First-principles data

Compound & Symmetry & System & Method & Remark & Result & measured \\
\hline
LaTaO4 & I4_1/a & - & r2SCANh+SOC & - & volume 14.1 Å³ per atom & LaTaO4 (Cmc21): volume = 13.70 Å³/atom (diffraction) \\
YSi & P2_1/m & - & DFT (LDA) & - & volume 20.5 Å³ per atom & - \\
Ga2AlNP2 & I-4m2 & - & DFT-PBEsol & - & formation energy -0.34 eV per atom & - \\
hexagonal Fe3Sn & - & uniaxially strained by -0.5% along [1-100] & DFT-PBEsol & without LO-TO splitting & highest zone-center phonon 275 cm⁻¹ & - \\